Computed values

Calculations on Pb2SeS3 (Fmm2) with DFT (LDA) yield a highest phonon frequency at q = 0 for the cell used in the calculation of 458.6 1/cm.

Calculations on Ga2Ta3B2 (Immm) with DFT-r2SCAN (remark: doubtful) yield a highest phonon frequency at q = 0 for the cell used in the calculation of 851.7 1/cm.

Calculations on ThK2I5Br (Cm) with r²SCAN+D3(BJ) yield a highest phonon frequency at q = 0 for the cell used in the calculation of 171.9 1/cm.

Calculations on GaBi (P4/nmm) with DFT-PBEsol yield a highest phonon frequency at q = 0 for the cell used in the calculation of 147.9 1/cm.

With DFT-HSE06, we obtain for Li3VS3Se (R3m) a highest phonon frequency at q = 0 for the cell used in the calculation of 531.4 1/cm.

Calculations on KCl3 (R-3m) with DFT-HSE06 yield a highest phonon frequency at q = 0 for the cell used in the calculation of 285.8 1/cm.

With DFT-PBEsol, we obtain for tetragonal LaOF (P4/nmm) a highest phonon frequency at q = 0 for the cell used in the calculation of 533.2 1/cm.

With DFT-PBEsol, we obtain for NiCs2F5 (P4/mmm) ([001] axis strained uniaxially by -1.2%) a highest phonon frequency at q = 0 for the cell used in the calculation of 569.2 1/cm, a largest on-site spin moment of 0.582 Bohr magnetons, an E(ε) − E(0) of 0.615 meV per atom and a σ (uniaxial, tension positive) of -0.808 GPa.

With DFT-PBEsol, we obtain for Nowotny–Juza ZnLiAs a highest phonon frequency at q = 0 for the cell used in the calculation of 372.8 1/cm.

With DFT-r2SCAN, we obtain for SnInAgSe4 (I-4) a highest phonon frequency at q = 0 for the cell used in the calculation of 233.5 1/cm.

With r²SCAN+D3(BJ), we obtain for TiTeS (Cm) a highest phonon frequency at q = 0 for the cell used in the calculation of 375.2 1/cm.

Calculations on AlVCl6 (R-3) with DFT-r2SCAN yield a highest phonon frequency at q = 0 for the cell used in the calculation of 338.9 1/cm, a largest on-site spin moment of 1.842 Bohr magnetons and an enthalpy of mixing ΔH_mix from the R-3c end members VCl3 and AlCl3 of 1.815 meV per atom.

With DFT-r2SCAN, we obtain for AlGaCdSTeSe2 (P1) a highest phonon frequency at q = 0 for the cell used in the calculation of 410.3 1/cm and an enthalpy of mixing ΔH_mix from the P1 end members CdGaAlSSe3 and CdGaAlSTe3 of 8.431 meV per atom.

Calculations on CuAgN2C2O2 (C2/m) with HSE06+D3 yield a highest phonon frequency at q = 0 for the cell used in the calculation of 2300 1/cm.

With DFT-PBEsol, we obtain for rock salt PbSe (Fm-3m) a highest phonon frequency at q = 0 for the cell used in the calculation of 148.0 1/cm.

With DFT-r2SCAN, we obtain for Ag3SbS2TeSe (P1) a highest phonon frequency at q = 0 for the cell used in the calculation of 327.6 1/cm and an enthalpy of mixing ΔH_mix from the C2 end members Ag3SbS2Se2 and Ag3SbS2Te2 of 2.426 meV per atom.

With PET-MAD-S 1.6 (machine-learned potential), we obtain for Na3Au (I4/mmm) a highest phonon frequency at q = 0 for the cell used in the calculation of 205.6 1/cm.

Calculations on CsK2Au3Bi2 (R-3m) with DFT-PBEsol yield a highest phonon frequency at q = 0 for the cell used in the calculation of 161.2 1/cm.

Calculations on LiCrO2 (Cmcm) with DFT-r2SCAN yield a highest phonon frequency at q = 0 for the cell used in the calculation of 680.1 1/cm and a largest on-site spin moment of 2.518 Bohr magnetons. In the lab, LiCrO2 (R-3m) shows an ordered moment of 2.68 μB (for Cr, neutron diffraction).

With DFT-r2SCAN, we obtain for BiYK2Se4 (P2/m) a highest phonon frequency at q = 0 for the cell used in the calculation of 192.4 1/cm.

Calculations on Ga2Cu2MgS5 (Cm) with DFT-HSE06 yield a highest phonon frequency at q = 0 for the cell used in the calculation of 406.3 1/cm.

Calculations on Sn4CaS5 (Immm) with DFT-PBEsol yield a highest phonon frequency at q = 0 for the cell used in the calculation of 235.8 1/cm.

With DFT-r2SCAN, we obtain for Zr4Si3GeTe2Se2 (Fmm2) a highest phonon frequency at q = 0 for the cell used in the calculation of 333.6 1/cm and an enthalpy of mixing ΔH_mix from the P4mm end members Zr2Si2TeSe and Zr2Ge2TeSe of 2.601 meV per atom.

With DFT-r2SCAN, we obtain for ZnCdMg2Se2S2 (Cm) a highest phonon frequency at q = 0 for the cell used in the calculation of 341.4 1/cm and an enthalpy of mixing ΔH_mix from the Cm end members Mg2CdZnSe4 and Mg2CdZnS4 of 4.917 meV per atom.